First-principles data

crystal; symmetry; system; method; remark; result; experiment
AuCaLi; Imm2; P = 6 GPa; PET-OMat-S (machine-learned potential); without LO-TO splitting; highest optical phonon frequency at Γ 417 cm⁻¹; -
Be2MgSSe3Zn; Cm; -; PET-OMat-S (machine-learned potential); -; enthalpy of formation -0.88 eV/atom; -
cubic Laves phase Cr2Nb; -; under biaxial strain of +1% in the (001) plane; DFT (r2SCAN); -; "crystallographic density Dx 7.868 g/cm^3; mean nearest-neighbour distance 2.573 Å; minimum distance from Cr to its nearest neighbors 2.440 Å; maximum first-shell Cr–neighbour separation r_max 2.469 Å; ε⊥ (normal to the (001) plane) -1.398 %"; unstrained Cr2Nb (Fd-3m): density 7.76 g/cm³
HfSSe3Sn; P3m1; -; r2SCAN+D3(BJ); -; theoretical lowest direct bandgap 1.606 eV; -
HfAuZn2; F-43m; -; DFT-LDA; -; enthalpy of formation -0.32 eV/atom; -
AuNi4; C2/m; -; EAM (force field); -; frequency of the lowest Γ-point optical mode (negative values denote imaginary frequencies) 47.29 cm⁻¹; -
Ge2O8ScTa; I-4; -; DFT (r2SCAN); -; theoretical band-gap energy 4.07 eV; -
Pd5VZn; P4/mmm; -; DFT (PBEsol); -; enthalpy of formation -0.25 eV/atom; -
ZrP; R3m; -; r2SCAN-L; -; "average DOS within approximately ±0.2 eV of the Fermi level 0.248 states/eV per atom; ⟨vF⟩ 3.302 10⁵ m/s"; -
Ga2AlAs3; P3m1; -; DD-PBE0; -; theoretical lowest direct bandgap 1.219 eV; -
CGaSc2Zr; P4/mmm; in the Sc2TiGaC lattice; WC; -; average DOS within approximately ±0.2 eV of the Fermi level 0.386 states/eV per atom; -
scheelite-type CaMoO4; I41/a; +1% biaxial strain in the (110) plane; MACE-MPA-0 (machine-learned potential); -; volume per atom 13.9 A^3/atom; unstrained CaMoO4 (I41/a): volume 12.98 Å³/atom (diffraction)
TiNbSiC; P-6m2; -; MS2; -; average DOS within approximately ±0.2 eV of the Fermi level 0.517 states/eV per atom; -
MoNiPt2; P4/mmm; -; DFT (PBEsol); doubtful: differences from other cells or methods may come from unequal k-meshes, smearings or other settings; elastic stiffness coefficient c44 155.1 GPa; -
Al2SSe2; Imm2; -; hybrid DFT (HSE06); -; theoretical band-gap energy 3.33 eV; -
aluminum oxide; Cmc2_1; -; DFT (r2SCAN); -; "unit-cell parameter a 9.678 Å; unit-cell parameter b 5.508 Å; c 4.928 Å; crystallographic density Dx 2.578 g/cm^3; mean nearest-neighbour distance 1.723 Å; minimum distance from O to its nearest neighbors 1.682 Å"; Al2O3 (phase not stated): density 4 g/cm³ (fiber)